Relaxed structures from a DFT study of Ba on Hf's site in HfSiO4 (I41/amd)

They can include metastable forms and reference structures, such as a clean host or a free molecule. Learned potentials proposed many of the starting structures, and made any amorphous part.

A periodic cell (BaHf15O64Si16, charge +2), relaxed in HSE06 with forces of up to 0.32 eV/Å left:
96
Lattice="6.5812 -6.5812 5.9708 6.5812 6.5812 5.9708 -6.5812 -6.5812 5.9708" pbc="T T T"
O -1.169 -1.714 2.596
O 1.242 -1.691 2.734
Si -0.026 -1.669 3.741
Hf 3.313 1.651 3.755
O 3.216 -0.409 4.106
O 3.356 -2.819 4.16
O -0.162 -2.867 4.826
O -0.171 -0.442 4.788
Si 3.065 -1.599 5.171
Hf 0.011 -4.942 5.254
O -4.466 -4.96 5.604
O 2.112 -4.829 5.633
O 4.523 1.596 5.648
O -2.067 -4.891 5.653
O 4.568 -4.835 5.659
O 2.094 1.639 5.676
O 1.794 -1.704 6.129
O 4.068 -1.347 6.417
Si -3.285 -4.899 6.722
Si 3.327 -4.843 6.706
Hf -0.169 -1.665 6.692
Si 3.315 1.641 6.74
Hf 6.627 4.868 6.744
Ba 6.221 -1.903 6.777
O 0.068 -6.146 7.141
O 6.912 -4.039 7.057
O 6.587 0.511 7.053
O 6.615 2.844 7.146
O 6.573 -6.271 7.198
O -0.073 -3.724 7.169
O 3.319 -6.078 7.738
O -3.261 -6.11 7.8
O -3.353 -3.68 7.803
O 3.34 -3.627 7.798
O 3.365 2.877 7.78
O 3.234 0.476 7.877
Hf 3.37 -8.191 8.099
Hf -3.249 -8.2 8.232
Si 0.021 -4.953 8.224
Si 6.589 1.626 8.23
Si 6.646 -5.083 8.284
Hf 3.192 -1.571 8.367
O 1.318 -8.344 8.494
O -1.248 -1.663 8.635
O 1.153 -1.665 8.592
O -1.123 -8.1 8.712
O 7.828 -1.669 8.761
O 5.212 -1.601 8.955
O -1.158 -5.051 9.345
O 1.246 -4.9 9.282
O 5.404 -4.837 9.265
O 5.379 1.594 9.299
O 7.795 1.656 9.309
O 7.819 -5.043 9.372
Si 0.172 -8.434 9.584
Hf 3.321 -4.866 9.675
Si -0.021 -1.692 9.694
Hf 3.307 1.679 9.709
Hf 9.879 1.68 9.705
Si 6.587 -1.637 9.794
O 3.493 -6.945 9.945
O 3.258 -9.393 10.073
O 9.943 -2.851 10.149
O 9.93 -0.402 10.148
O 3.212 -2.827 10.188
O 3.213 -0.4 10.204
O 0.059 -9.665 10.556
O 0.701 -7.188 10.7
O 0.004 -2.894 10.78
O 0.028 -0.514 10.793
O 6.639 -0.421 10.85
O 6.627 -2.862 10.853
Si 3.261 -8.103 11.004
Hf 0.041 -11.658 11.123
Hf 0.042 -4.888 11.206
Hf 6.586 -4.939 11.237
Si 9.923 -1.625 11.201
Si 3.302 -1.621 11.265
O 1.698 -7.715 11.581
O 2.102 -4.91 11.598
O 4.504 -4.932 11.611
O 8.709 -1.619 12.242
O 4.154 -8.189 12.326
O 4.534 -1.627 12.316
O 11.144 -1.63 12.251
O 2.107 -1.641 12.355
Si 3.297 -4.93 12.698
Hf 6.632 -1.642 12.678
O 6.546 -6.184 13.074
O 6.554 -3.744 13.151
O 3.213 -6.153 13.769
O 3.333 -3.722 13.789
Si 6.569 -4.994 14.175
Hf 3.273 -8.196 14.326
O 5.358 -5.074 15.243
O 7.801 -5.041 15.226

A periodic cell (BaHf15O64Si16, charge +2), relaxed in HSE06 with forces of up to 0.21 eV/Å left:
96
Lattice="6.5812 -6.5812 5.9708 6.5812 6.5812 5.9708 -6.5812 -6.5812 5.9708" pbc="T T T"
O -1.149 -1.676 2.581
O 1.266 -1.63 2.752
Si -0.015 -1.597 3.725
Hf 3.325 1.634 3.768
O 3.393 -2.852 4.09
O 3.241 -0.437 4.116
O -0.141 -2.832 4.808
O -0.233 -0.405 4.789
Si 3.019 -1.675 5.104
Hf 0.019 -4.967 5.252
O -4.484 -4.914 5.613
O 4.554 -4.857 5.64
O 2.11 -4.828 5.638
O -2.065 -4.892 5.659
O 2.106 1.584 5.701
O 4.536 1.577 5.653
O 1.574 -1.946 5.832
O 3.794 -1.522 6.461
Si -3.293 -4.894 6.724
Si 3.328 -4.855 6.713
Ba 6.185 -1.798 6.732
Hf -0.28 -1.643 6.719
Hf 6.646 4.892 6.721
Si 3.336 1.604 6.758
O 0.08 -6.133 7.139
O 6.777 -4.085 7.075
O 6.62 0.583 7.058
O 6.63 2.919 7.149
O 6.584 -6.23 7.239
O -0.106 -3.711 7.159
O 3.327 -6.105 7.727
O -3.266 -6.107 7.805
O -3.354 -3.68 7.811
O 3.323 -3.671 7.845
O 3.38 2.86 7.776
O 3.301 0.452 7.91
Hf 3.387 -8.203 8.097
Hf -3.221 -8.203 8.215
Si 0.012 -4.935 8.223
Si 6.607 1.686 8.221
Si 6.622 -5.068 8.355
O 1.337 -8.359 8.49
O 1.16 -1.648 8.523
Hf 3.245 -1.6 8.45
O -1.1 -8.07 8.695
O 7.831 -1.696 8.75
O -1.253 -1.643 8.655
O 5.222 -1.652 8.991
O -1.163 -5.037 9.347
O 1.238 -4.884 9.279
O 5.39 -4.824 9.323
O 5.402 1.646 9.311
O 7.805 1.695 9.316
O 7.82 -5.017 9.399
Si 0.187 -8.414 9.582
Hf 3.304 -4.878 9.69
Si 0.015 -1.666 9.674
Hf 3.32 1.676 9.717
Hf 9.881 1.658 9.695
Si 6.603 -1.654 9.797
O 3.512 -6.947 9.936
O 3.3 -9.395 10.069
O 9.947 -2.87 10.159
O 3.193 -2.837 10.234
O 3.216 -0.393 10.244
O 9.914 -0.417 10.15
O 0.025 -9.643 10.54
O 0.737 -7.16 10.669
O 0.041 -2.864 10.765
O 0.069 -0.485 10.777
O 6.666 -0.422 10.844
O 6.661 -2.861 10.876
Si 3.263 -8.1 10.993
Hf 0.033 -11.613 11.08
Hf 0.058 -4.861 11.228
Si 9.935 -1.64 11.204
Hf 6.586 -4.922 11.264
Si 3.313 -1.62 11.292
O 1.721 -7.721 11.564
O 2.111 -4.921 11.594
O 4.513 -4.946 11.635
O 8.727 -1.633 12.25
O 11.165 -1.627 12.239
O 4.15 -8.198 12.328
O 4.556 -1.627 12.322
O 2.12 -1.625 12.377
Si 3.296 -4.943 12.701
Hf 6.654 -1.636 12.684
O 6.569 -6.193 13.08
O 6.56 -3.742 13.155
O 3.212 -6.166 13.775
O 3.33 -3.728 13.774
Si 6.587 -4.992 14.172
Hf 3.243 -8.212 14.338
O 5.368 -5.087 15.229
O 7.819 -5.03 15.217

A periodic cell (BaHf15O64Si16, charge +1, net moment 1 μB), relaxed in HSE06 with forces of up to 0.13 eV/Å left:
96
Lattice="6.5812 -6.5812 5.9708 6.5812 6.5812 5.9708 -6.5812 -6.5812 5.9708" pbc="T T T"
O -1.164 -1.688 2.579
O 1.236 -1.678 2.733
Si -0.035 -1.669 3.74
Hf 3.314 1.634 3.763
O 3.22 -0.419 4.126
O 3.329 -2.821 4.151
O -0.214 -2.871 4.808
O -0.189 -0.434 4.774
Hf -0.007 -4.934 5.247
Si 3.07 -1.614 5.216
O -4.489 -4.937 5.598
O 4.549 -4.856 5.643
O 2.096 -4.835 5.631
O 4.522 1.597 5.647
O -2.084 -4.904 5.656
O 2.093 1.636 5.684
O 1.748 -1.7 6.1
O 4.105 -1.462 6.41
Si -3.309 -4.898 6.718
Si 3.315 -4.854 6.7
Hf -0.143 -1.671 6.679
Si 3.318 1.634 6.741
Hf 6.636 4.865 6.729
Ba 6.366 -1.869 6.792
O 6.61 0.556 7.048
O 0.062 -6.143 7.145
O 6.827 -4.144 7.073
O 6.606 2.886 7.149
O 6.564 -6.266 7.227
O -0.091 -3.727 7.162
O 3.306 -6.093 7.722
O -3.287 -6.107 7.804
O -3.376 -3.679 7.802
O 3.321 -3.66 7.808
O 3.365 2.873 7.775
O 3.258 0.468 7.868
Hf 3.377 -8.194 8.096
Si 0.009 -4.948 8.225
Si 6.587 1.651 8.217
Hf -3.258 -8.199 8.25
Hf 3.247 -1.585 8.322
Si 6.611 -5.123 8.353
O 1.317 -8.346 8.487
O -1.23 -1.66 8.641
O 1.182 -1.664 8.588
O -1.122 -8.084 8.711
O 7.875 -1.673 8.825
O 5.23 -1.643 8.968
O -1.168 -5.048 9.346
O 1.234 -4.889 9.278
O 5.376 -4.843 9.305
O 5.376 1.6 9.291
O 7.786 1.677 9.309
O 7.807 -5.045 9.398
Si 0.174 -8.42 9.587
Hf 3.294 -4.858 9.682
Si 0.012 -1.684 9.687
Hf 3.305 1.665 9.707
Hf 9.862 1.692 9.706
Si 6.592 -1.645 9.808
O 3.535 -6.937 9.922
O 3.276 -9.389 10.065
O 9.969 -2.862 10.155
O 3.213 -2.836 10.195
O 3.222 -0.398 10.197
O 9.945 -0.4 10.152
O 0.044 -9.657 10.539
O 0.728 -7.157 10.667
O 0.017 -2.883 10.779
O 0.038 -0.501 10.788
O 6.633 -2.868 10.876
O 6.636 -0.417 10.857
Si 3.291 -8.089 10.985
Hf 0.02 -11.636 11.074
Hf 0.042 -4.883 11.23
Si 9.928 -1.629 11.198
Hf 6.577 -4.941 11.261
Si 3.308 -1.617 11.254
O 1.753 -7.663 11.539
O 2.102 -4.899 11.598
O 4.501 -4.935 11.631
O 8.712 -1.625 12.236
O 11.148 -1.627 12.247
O 4.153 -8.184 12.326
O 4.533 -1.625 12.319
O 2.112 -1.63 12.352
Si 3.289 -4.93 12.704
Hf 6.626 -1.635 12.68
O 6.538 -6.183 13.07
O 6.548 -3.74 13.157
O 3.201 -6.15 13.776
O 3.324 -3.718 13.788
Si 6.566 -4.996 14.168
Hf 3.292 -8.196 14.331
O 5.349 -5.075 15.229
O 7.8 -5.048 15.211

A periodic cell (BaHf15O64Si16, charge +2), relaxed in DD-RSH-CAM with forces of up to 0.16 eV/Å left:
96
Lattice="6.5812 -6.5812 5.9708 6.5812 6.5812 5.9708 -6.5812 -6.5812 5.9708" pbc="T T T"
O -1.162 -1.691 2.597
O 1.23 -1.677 2.727
Si -0.025 -1.665 3.741
Hf 3.317 1.651 3.755
O 3.229 -0.411 4.106
O 3.335 -2.812 4.157
O -0.143 -2.856 4.824
O -0.151 -0.449 4.791
Si 3.081 -1.594 5.17
Hf 0.007 -4.94 5.255
O -4.471 -4.938 5.607
O 2.119 -4.837 5.632
O 4.517 1.604 5.647
O -2.076 -4.89 5.655
O 4.561 -4.842 5.654
O 2.103 1.632 5.679
O 1.831 -1.673 6.147
O 4.105 -1.371 6.406
Si -3.29 -4.896 6.719
Si 3.328 -4.847 6.703
Hf -0.141 -1.667 6.69
Si 3.317 1.639 6.74
Ba 6.242 -1.932 6.788
Hf 6.626 4.872 6.752
O 0.061 -6.139 7.147
O 6.87 -4.042 7.062
O 6.565 0.514 7.056
O 6.617 2.84 7.148
O 6.598 -6.231 7.198
O -0.06 -3.729 7.166
O 3.321 -6.071 7.737
O -3.271 -6.101 7.796
O -3.356 -3.685 7.802
O 3.345 -3.636 7.793
O 3.364 2.869 7.776
O 3.255 0.477 7.871
Hf 3.368 -8.194 8.1
Hf -3.253 -8.199 8.226
Si 0.021 -4.949 8.223
Si 6.585 1.627 8.232
Si 6.642 -5.08 8.312
Hf 3.197 -1.571 8.371
O 1.311 -8.354 8.491
O -1.236 -1.667 8.633
O 1.154 -1.665 8.604
O -1.114 -8.115 8.703
O 7.821 -1.675 8.776
O 5.224 -1.611 8.959
O -1.153 -5.032 9.341
O 1.235 -4.903 9.285
O 5.403 -4.853 9.277
O 5.385 1.605 9.3
O 7.787 1.646 9.304
O 7.816 -5.021 9.376
Si 0.172 -8.445 9.579
Hf 3.313 -4.868 9.676
Si -0.018 -1.689 9.696
Hf 3.306 1.677 9.708
Hf 9.874 1.681 9.704
Si 6.583 -1.637 9.807
O 3.472 -6.947 9.944
O 3.268 -9.384 10.063
O 9.934 -0.41 10.148
O 3.21 -2.823 10.191
O 9.947 -2.842 10.151
O 3.209 -0.408 10.204
O 0.041 -9.664 10.55
O 0.698 -7.221 10.7
O 0.005 -2.882 10.783
O 0.017 -0.515 10.791
O 6.623 -2.856 10.863
O 6.638 -0.425 10.857
Si 3.254 -8.103 10.996
Hf 0.037 -11.652 11.09
Hf 0.044 -4.873 11.208
Si 9.925 -1.624 11.204
Hf 6.584 -4.938 11.251
Si 3.297 -1.621 11.263
O 1.688 -7.749 11.555
O 2.101 -4.923 11.605
O 4.494 -4.933 11.617
O 8.718 -1.617 12.242
O 4.134 -8.185 12.319
O 2.105 -1.64 12.35
O 4.521 -1.627 12.315
O 11.139 -1.628 12.253
Si 3.293 -4.933 12.699
Hf 6.628 -1.639 12.68
O 6.543 -6.184 13.075
O 6.557 -3.755 13.145
O 3.217 -6.147 13.773
O 3.324 -3.729 13.786
Si 6.569 -4.997 14.167
Hf 3.282 -8.197 14.329
O 5.363 -5.072 15.232
O 7.792 -5.047 15.218

A periodic cell (BaHf15O64Si16, charge +2), relaxed in DD-RSH-CAM with forces of up to 0.12 eV/Å left:
96
Lattice="6.5812 -6.5812 5.9708 6.5812 6.5812 5.9708 -6.5812 -6.5812 5.9708" pbc="T T T"
O -1.149 -1.66 2.589
O 1.251 -1.62 2.755
Si -0.024 -1.616 3.733
Hf 3.33 1.636 3.771
O 3.37 -2.849 4.086
O 3.258 -0.44 4.111
O -0.129 -2.822 4.823
O -0.213 -0.425 4.801
Si 3.052 -1.67 5.094
Hf 0.016 -4.95 5.25
O -4.48 -4.905 5.613
O 4.547 -4.852 5.639
O 2.119 -4.832 5.64
O -2.076 -4.89 5.657
O 2.116 1.578 5.701
O 4.53 1.581 5.655
O 1.621 -1.913 5.859
O 3.795 -1.528 6.462
Si -3.296 -4.893 6.721
Si 3.33 -4.856 6.713
Ba 6.207 -1.76 6.735
Hf -0.293 -1.656 6.712
Hf 6.636 4.909 6.727
Si 3.336 1.608 6.757
O 0.068 -6.126 7.145
O 6.769 -4.096 7.105
O 6.624 0.616 7.059
O 6.603 -6.197 7.207
O -0.101 -3.717 7.162
O 6.632 2.94 7.156
O 3.326 -6.097 7.725
O -3.269 -6.098 7.801
O -3.358 -3.685 7.808
O 3.329 -3.685 7.85
O 3.375 2.855 7.775
O 3.307 0.458 7.903
Hf 3.387 -8.202 8.093
Hf -3.233 -8.203 8.212
Si 0.012 -4.935 8.226
Si 6.607 1.707 8.219
Si 6.622 -5.104 8.374
O 1.33 -8.37 8.483
O 1.161 -1.652 8.53
Hf 3.254 -1.602 8.459
O -1.247 -1.654 8.646
O -1.091 -8.097 8.691
O 7.828 -1.694 8.774
O 5.233 -1.655 8.992
O -1.157 -5.021 9.347
O 1.23 -4.883 9.28
O 5.395 -4.862 9.332
O 5.409 1.655 9.306
O 7.798 1.696 9.314
O 7.817 -5.032 9.406
Si 0.193 -8.429 9.575
Hf 3.301 -4.885 9.689
Si 0.015 -1.667 9.668
Hf 3.324 1.681 9.712
Hf 9.875 1.656 9.693
Si 6.6 -1.652 9.809
O 3.498 -6.951 9.932
O 3.3 -9.385 10.059
O 9.95 -2.861 10.16
O 3.201 -2.834 10.237
O 3.22 -0.402 10.243
O 9.924 -0.426 10.15
O 0.028 -9.644 10.54
O 0.745 -7.183 10.652
O 0.04 -2.849 10.765
O 0.055 -0.487 10.763
O 6.649 -2.859 10.88
O 6.655 -0.426 10.852
Si 3.259 -8.1 10.983
Hf 0.029 -11.617 11.062
Hf 0.061 -4.839 11.238
Si 9.935 -1.639 11.205
Hf 6.585 -4.933 11.274
Si 3.308 -1.621 11.29
O 1.718 -7.736 11.53
O 4.506 -4.955 11.639
O 2.116 -4.924 11.595
O 8.732 -1.631 12.244
O 11.156 -1.628 12.241
O 4.133 -8.193 12.32
O 4.538 -1.63 12.326
O 2.12 -1.625 12.373
Si 3.295 -4.946 12.701
Hf 6.65 -1.636 12.685
O 6.56 -6.199 13.084
O 6.564 -3.762 13.148
O 3.212 -6.161 13.775
O 3.323 -3.736 13.769
Si 6.585 -5 14.168
Hf 3.241 -8.211 14.346
O 5.372 -5.079 15.221
O 7.808 -5.036 15.212

A periodic cell (BaHf15O64Si16, charge +1, net moment 1 μB), relaxed in DD-RSH-CAM with forces of up to 0.14 eV/Å left:
96
Lattice="6.5812 -6.5812 5.9708 6.5812 6.5812 5.9708 -6.5812 -6.5812 5.9708" pbc="T T T"
O -1.163 -1.676 2.584
O 1.224 -1.658 2.733
Si -0.04 -1.665 3.738
Hf 3.315 1.632 3.77
O 3.301 -2.818 4.141
O 3.232 -0.425 4.132
O -0.203 -2.864 4.804
O -0.188 -0.441 4.778
Hf -0.008 -4.934 5.247
Si 3.067 -1.62 5.212
O -4.489 -4.925 5.601
O 4.539 -4.857 5.632
O 2.104 -4.843 5.633
O 4.517 1.602 5.648
O -2.092 -4.902 5.66
O 2.102 1.63 5.69
O 1.746 -1.684 6.087
O 4.091 -1.514 6.409
Si -3.314 -4.897 6.719
Si 3.319 -4.861 6.698
Hf -0.133 -1.672 6.676
Si 3.321 1.629 6.742
Hf 6.635 4.883 6.73
Ba 6.379 -1.843 6.794
O 6.777 -4.168 7.089
O 6.612 0.589 7.051
O 6.577 -6.239 7.228
O 0.056 -6.137 7.151
O -0.081 -3.734 7.16
O 6.606 2.91 7.158
O 3.313 -6.093 7.717
O -3.29 -6.098 7.805
O -3.378 -3.685 7.8
O 3.317 -3.68 7.813
O 3.363 2.861 7.774
O 3.273 0.465 7.863
Hf 3.378 -8.199 8.09
Hf -3.263 -8.198 8.248
Si 0.01 -4.945 8.226
Si 6.588 1.674 8.215
Hf 3.261 -1.594 8.329
Si 6.607 -5.138 8.383
O 1.315 -8.357 8.478
O -1.218 -1.661 8.638
O 1.187 -1.662 8.597
O -1.111 -8.106 8.704
O 7.877 -1.677 8.844
O 5.245 -1.653 8.972
O -1.162 -5.03 9.343
O 1.227 -4.888 9.281
O 5.38 -4.866 9.327
O 5.384 1.617 9.291
O 7.777 1.684 9.309
O 7.803 -5.04 9.408
Si 0.182 -8.427 9.578
Hf 3.292 -4.864 9.684
Si 0.015 -1.679 9.684
Hf 3.31 1.662 9.705
Hf 9.853 1.689 9.704
Si 6.595 -1.647 9.816
O 3.52 -6.944 9.917
O 3.279 -9.383 10.054
O 9.975 -2.857 10.155
O 3.221 -2.832 10.2
O 3.231 -0.405 10.2
O 9.952 -0.409 10.152
O 0.052 -9.654 10.534
O 0.734 -7.174 10.646
O 0.021 -2.866 10.78
O 0.032 -0.496 10.778
O 6.628 -2.862 10.883
O 6.629 -0.425 10.863
Si 3.286 -8.091 10.974
Hf 0.016 -11.631 11.051
Hf 0.045 -4.861 11.241
Si 9.932 -1.631 11.196
Hf 6.575 -4.94 11.273
Si 3.307 -1.619 11.256
O 1.748 -7.678 11.503
O 2.107 -4.901 11.601
O 4.494 -4.94 11.642
O 8.722 -1.627 12.23
O 11.144 -1.629 12.246
O 4.131 -8.183 12.318
O 2.113 -1.627 12.347
O 4.522 -1.626 12.322
Si 3.286 -4.932 12.707
Hf 6.626 -1.634 12.682
O 6.537 -6.181 13.073
O 6.553 -3.752 13.153
O 3.204 -6.144 13.78
O 3.315 -3.724 13.786
Si 6.567 -4.998 14.162
Hf 3.301 -8.199 14.338
O 5.357 -5.064 15.222
O 7.792 -5.051 15.205

A periodic cell (BaHf15O64Si16, net moment 2 μB), relaxed in DD-RSH-CAM with forces of up to 0.12 eV/Å left:
96
Lattice="6.5812 -6.5812 5.9708 6.5812 6.5812 5.9708 -6.5812 -6.5812 5.9708" pbc="T T T"
O -1.202 -1.684 2.669
O 1.218 -1.684 2.664
Si 0.01 -1.656 3.73
Hf 3.279 1.666 3.717
O 3.279 -2.872 4.08
O 3.269 -0.437 4.077
O 0.038 -2.863 4.797
O 0.038 -0.445 4.793
Si 3.132 -1.655 5.073
Hf 0.009 -4.939 5.291
O -4.495 -4.924 5.625
O 4.499 -4.919 5.631
O 4.514 1.609 5.616
O -2.088 -4.919 5.663
O 2.1 -4.915 5.673
O 2.107 1.613 5.651
O 2.037 -1.654 6.23
O 4.141 -1.652 6.35
Si -3.305 -4.923 6.716
Si 3.313 -4.916 6.73
Hf -0.022 -1.637 6.72
Ba 6.533 -1.601 6.712
Si 3.321 1.614 6.716
Hf 6.573 4.958 6.713
O 6.579 -3.945 7.081
O 0.013 -3.715 7.116
O 6.585 0.793 7.082
O 6.587 -6.269 7.202
O 0.004 -6.129 7.153
O 6.589 2.901 7.202
O -3.309 -6.139 7.771
O 3.319 -6.134 7.79
O -3.304 -3.733 7.808
O 3.319 -3.72 7.824
O 3.327 0.421 7.816
O 3.323 2.828 7.781
Hf -3.288 -8.236 8.141
Hf 3.297 -8.237 8.193
Si 6.587 -5.034 8.229
Si 0.005 -4.91 8.188
Hf 3.269 -1.651 8.366
Si 6.59 1.804 8.357
O -1.218 -8.232 8.537
O 1.222 -8.233 8.554
O -1.209 -1.639 8.62
O 1.196 -1.639 8.635
O 5.258 -1.623 8.903
O 7.876 -1.617 8.871
O -1.215 -4.853 9.235
O 1.223 -4.864 9.239
O 5.388 -4.967 9.311
O 7.789 -4.956 9.306
O 5.373 1.667 9.354
O 7.806 1.657 9.351
Si -0.004 -8.229 9.603
Hf 3.313 -4.959 9.703
Si -0.017 -1.628 9.702
Hf 9.907 1.61 9.7
Hf 3.268 1.656 9.716
Si 6.583 -1.642 9.801
O 3.312 -9.436 10.099
O 3.322 -7.033 10.094
O 9.924 -2.868 10.143
O 9.936 -0.433 10.149
O 3.218 -2.868 10.166
O 3.207 -0.432 10.169
O -0.03 -9.523 10.533
O -0.024 -6.903 10.5
O 6.587 -2.868 10.85
O -0.007 -2.842 10.769
O -0.008 -0.437 10.784
O 6.585 -0.428 10.867
Hf 0.005 -4.917 11.038
Hf 0.003 -11.502 11.178
Si 3.389 -8.233 11.174
Hf 6.591 -4.945 11.215
Si 3.265 -1.651 11.218
Si 9.891 -1.652 11.197
O 2.074 -4.965 11.58
O 4.489 -4.965 11.614
O 4.625 -8.234 12.202
O 2.3 -8.226 12.322
O 2.068 -1.658 12.288
O 11.085 -1.659 12.284
O 4.484 -1.649 12.251
O 8.686 -1.65 12.259
Si 3.27 -4.959 12.673
Hf 6.593 -1.658 12.688
O 6.596 -6.151 13.091
O 6.586 -3.749 13.115
O 3.268 -3.745 13.731
O 3.272 -6.145 13.772
Hf 3.276 -8.231 14.195
Si 6.588 -4.956 14.177
O 5.368 -5.001 15.225
O 7.803 -4.989 15.23

A periodic cell (BaHf15O64Si16, charge -1, net moment 1 μB), relaxed in DD-RSH-CAM with forces of up to 0.22 eV/Å left:
96
Lattice="6.5812 -6.5812 5.9708 6.5812 6.5812 5.9708 -6.5812 -6.5812 5.9708" pbc="T T T"
O -1.22 -1.653 2.7
O 1.241 -1.651 2.699
Si 0.011 -1.651 3.731
Hf 3.299 1.669 3.719
O 3.281 -2.87 4.084
O 3.281 -0.433 4.084
O 0.04 -2.857 4.806
O 0.039 -0.446 4.806
Si 3.128 -1.652 5.072
Hf 0.01 -4.935 5.243
O -4.484 -4.931 5.617
O -2.081 -4.918 5.646
O 4.494 -4.923 5.626
O 4.493 1.621 5.625
O 2.096 -4.914 5.656
O 2.096 1.61 5.656
O 2.034 -1.651 6.229
O 4.134 -1.649 6.352
Si -3.295 -4.924 6.707
Si 3.307 -4.918 6.722
Hf -0.026 -1.652 6.722
Ba 6.525 -1.66 6.7
Si 3.307 1.615 6.722
Hf 6.571 4.931 6.707
O 6.591 -4.001 7.075
O 0.013 -3.725 7.124
O 6.586 0.699 7.075
O 6.59 -6.312 7.229
O 0.005 -6.131 7.15
O 6.593 3.009 7.228
O -3.296 -6.139 7.762
O 3.308 -6.134 7.783
O -3.295 -3.734 7.8
O 3.312 -3.72 7.814
O 3.312 0.418 7.816
O 3.308 2.832 7.783
Hf -3.294 -8.232 8.142
Hf 3.305 -8.232 8.188
Si 6.59 -5.069 8.233
Si 0.007 -4.922 8.21
Si 6.59 1.767 8.233
Hf 3.272 -1.652 8.367
O -1.22 -8.232 8.53
O 1.225 -8.233 8.547
O -1.212 -1.651 8.618
O 1.196 -1.651 8.631
O 5.251 -1.652 8.905
O 7.883 -1.651 8.87
O 5.386 -4.977 9.312
O 7.795 -4.969 9.309
O -1.22 -4.871 9.25
O 1.229 -4.881 9.255
O 5.387 1.676 9.312
O 7.795 1.664 9.309
Si -0.003 -8.233 9.597
Hf 3.295 -4.96 9.701
Si -0.019 -1.651 9.7
Hf 9.881 1.61 9.693
Hf 3.295 1.658 9.703
Si 6.583 -1.652 9.789
O 3.308 -9.432 10.097
O 3.307 -7.032 10.098
O 9.926 -2.868 10.144
O 9.927 -0.434 10.143
O 3.215 -2.871 10.165
O 3.216 -0.432 10.164
O -0.026 -9.55 10.494
O -0.025 -6.914 10.495
O -0.009 -2.858 10.765
O -0.009 -0.444 10.765
O 6.587 -2.87 10.851
O 6.586 -0.432 10.85
Hf 0.006 -11.519 11.174
Si 3.384 -8.233 11.175
Hf 0.005 -4.944 11.171
Hf 6.591 -4.949 11.212
Si 3.268 -1.651 11.213
Si 9.887 -1.651 11.194
O 2.097 -4.954 11.589
O 4.499 -4.966 11.617
O 4.623 -8.232 12.198
O 4.489 -1.652 12.244
O 2.298 -8.233 12.323
O 2.079 -1.651 12.288
O 8.679 -1.651 12.25
O 11.075 -1.652 12.284
Si 3.286 -4.96 12.679
Hf 6.595 -1.651 12.684
O 6.595 -6.158 13.095
O 6.586 -3.753 13.12
O 3.285 -3.746 13.734
O 3.286 -6.15 13.771
Hf 3.27 -8.234 14.193
Si 6.588 -4.962 14.18
O 5.362 -5.013 15.221
O 7.809 -5.002 15.227

A periodic cell (BaHf15O64Si16, charge -2), relaxed in DD-RSH-CAM with forces of up to 0.21 eV/Å left:
96
Lattice="6.5812 -6.5812 5.9708 6.5812 6.5812 5.9708 -6.5812 -6.5812 5.9708" pbc="T T T"
O -1.226 -1.644 2.689
O 1.226 -1.644 2.688
Si 0 -1.646 3.731
Hf 3.293 1.647 3.73
O 3.266 -2.853 4.124
O 3.268 -0.44 4.125
O 0.001 -2.872 4.773
O 0.001 -0.42 4.775
Hf 0 -4.924 5.24
Si 3.163 -1.647 5.196
O -4.489 -4.935 5.626
O 4.49 -4.933 5.626
O 4.49 1.642 5.625
O -2.087 -4.925 5.655
O 2.088 -4.925 5.654
O 2.088 1.632 5.654
O 1.919 -1.645 6.199
O 4.223 -1.649 6.36
Si -3.299 -4.928 6.717
Si 3.3 -4.928 6.716
Hf -0.001 -1.646 6.726
Ba 6.589 -1.642 6.721
Si 3.3 1.635 6.716
Hf 6.582 4.936 6.707
O 6.585 -4.001 7.073
O 0.001 -3.731 7.122
O 6.582 0.712 7.072
O 6.58 -6.307 7.233
O 0.001 -6.132 7.156
O 6.581 3.019 7.237
O -3.302 -6.141 7.779
O 3.303 -6.14 7.779
O -3.292 -3.738 7.807
O 3.293 -3.738 7.806
O 3.294 0.445 7.806
O 3.303 2.847 7.779
Hf -3.304 -8.228 8.19
Hf 3.305 -8.228 8.192
Si 6.582 -5.063 8.236
Si 0 -4.921 8.212
Hf 3.299 -1.647 8.234
Si 6.582 1.772 8.236
O -1.221 -8.228 8.545
O 1.221 -8.228 8.544
O -1.209 -1.647 8.635
O 1.209 -1.647 8.635
O 5.257 -1.647 8.91
O 7.906 -1.646 8.912
O 5.375 -4.96 9.308
O 7.788 -4.962 9.309
O -1.223 -4.873 9.255
O 1.224 -4.873 9.255
O 5.375 1.668 9.308
O 7.788 1.668 9.309
Si 0.001 -8.228 9.607
Hf 3.289 -4.935 9.703
Si 0 -1.646 9.702
Hf 3.29 1.641 9.703
Hf 9.874 1.641 9.701
Si 6.581 -1.646 9.796
O 3.315 -9.435 10.094
O 3.313 -7.021 10.095
O 3.227 -2.871 10.149
O 9.935 -2.87 10.149
O 3.227 -0.422 10.149
O 9.936 -0.423 10.149
O 0 -9.552 10.494
O 0 -6.903 10.492
O 0 -2.855 10.769
O 0 -0.437 10.768
O 6.582 -2.868 10.858
O 6.581 -0.425 10.858
Hf 0.002 -11.509 11.173
Si 3.418 -8.228 11.167
Hf 6.581 -4.95 11.212
Hf 0.001 -4.945 11.172
Si 3.275 -1.646 11.191
Si 9.888 -1.646 11.192
O 2.092 -4.939 11.597
O 4.494 -4.95 11.625
O 4.663 -8.226 12.167
O 4.486 -1.647 12.247
O 8.677 -1.646 12.248
O 2.357 -8.231 12.331
O 2.085 -1.646 12.28
O 11.078 -1.646 12.282
Si 3.281 -4.947 12.687
Hf 6.581 -1.646 12.686
O 6.582 -6.142 13.094
O 6.582 -3.742 13.127
O 3.279 -3.734 13.749
O 3.288 -6.137 13.777
Hf 3.28 -8.228 14.201
Si 6.581 -4.952 14.183
O 5.358 -4.999 15.226
O 7.806 -4.999 15.226
